Calculated properties

Formula, Symmetry, Method, Remark, Result, experiment
ThSi2, P6/mmm, "PET-MAD (a learned potential that was trained on r²SCAN), at its own relaxed structure and not DFT's", -, average volume per atom 20.3 A^3/atom, volume 20.38 Å³/atom (diffraction)
AgLaSb2, #129, vdW-DF-cx, -, unit-cell parameter a 4.393 Å; c-axis length 10.660 Å, "a = 4.391, c = 10.848 Å (tetragonal ZrCuSi2-type, powder XRD)"
spinel CdCr2O4, Fd-3m, r²SCANh, -, site-resolved spin magnetic moment of Cr 2.48 Bohr magnetons, -
eitelite C2MgNa2O6, -, revTPSS, -, unit-cell parameter a 4.969 Å; c-axis length 16.414 Å, "a = 4.96, c = 16.53 Å"
Al, -, GGA-PBE, -, unit-cell parameter a 4.040 Å, "a = 4.049 Å (fcc, 293 K, 99.996% purity)"
L12 ZrRh3, Pm-3m, HSE06+D3, -, compression modulus 267 GPa, -
willemite-type GeO4Zn2, -, PBE+D3, -, average volume per atom 13.6 A^3/atom, volume 13.41 Å³/atom (diffraction)
Sr5Nb4O15, P-3c1, HSE06+D3, "of the electrons alone, at long wavelengths", refr. index 2.06; birefringence Δn 0.124, -
beta-Ti3Au, Pm-3n, MS2, -, unit-cell parameter a 5.068 Å, a = 5.095 Å (A15)
B3CsGeO7, #33, BEEF-vdW, -, unit-cell parameter a 9.729 Å; b lattice parameter 10.187 Å; c-axis length 7.103 Å, "a = 9.542, b = 9.823, c = 7.009 Å (293 K, diffraction, on the paper's own axes)"
cubic O3Sb2, -, "PET-MAD (a learned potential that was trained on r²SCAN), at its own relaxed structure and not DFT's", -, ΔE_f -1.38 eV per atom, "formation enthalpy -1423.2 kJ/mol for Sb4O6, or -1.475 eV/atom (cubic, 298 K)"
LuFe2O4, R-3m, HSEsol, -, site-resolved spin magnetic moment of Fe 3.66 Bohr magnetons, -